crystal; symmetry; system; theory; remark; result; experiment
SrGeSb2O8; C2/m; -; DFT (r2SCAN); doubtful; hole effective mass mh* harmonically averaged over directions 2.347 m_e; -
InGa3BP5; R3m; -; DFT (r2SCAN); -; cell volume per atom 20 Å³/atom; -
Rb4HClBr2; P2/m; -; hybrid DFT (HSE06); -; theoretical energy gap 4.7 eV; -
W2Zr2Se3Te5; P3m1; -; optB88-vdW; -; density of electronic states g(E) within roughly 0.4 eV on either side of the Fermi level 0.417 states/eV per atom; -
scheelite-type NaO4I; I41/a; +0.5% biaxial strain in the (001) plane; DFT (PBEsol); -; theoretical minimum direct band gap 1.857 eV; -
ordered Li0.5Na0.5AlSe2; I-42m; -; hybrid DFT (HSE06); -; effective mass of electrons 0.23 m_e; -
SiO2; Cc; -; DFT-LDA; -; theoretical minimum direct band gap 5.461 eV; SiO2 (P42/mnm): optical gap = 8.75 eV (single crystal, 290 K, optical absorption threshold)
MoTi4N5; I4/mmm; -; SevenNet-0 (machine-learned potential); -; "Hill shear modulus 105.4 GPa; VRH Young's modulus 280.4 GPa; single-crystal elastic constant C11 413.6 GPa; single-crystal elastic constant C12 276.5 GPa; single-crystal elastic constant C13 130.0 GPa; single-crystal elastic constant C33 575.4 GPa"; -
BaSrScNbO6; R3; -; SOGGA; doubtful: it includes the strain energy of another functional's geometry; formation energy per atom -3.2 eV per atom; -
ordered RbTa0.5Nb0.5O3; Imm2; sheared by +1.12% between the [010] and [100] axes; hybrid DFT (HSE06); -; "mean distance to the closest neighbouring atom 2.079 angstrom; shortest bond length from O to its first coordination sphere 1.856 angstrom; d_max from O to its first coordination shell 2.006 angstrom"; -
Tl4WO5; I4; -; DD-PBE0; -; theoretical minimum direct band gap 3.170 eV; -
RbBr; R3m; -; DFT (PBEsol); -; effective mass of electrons 0.37 m_e; -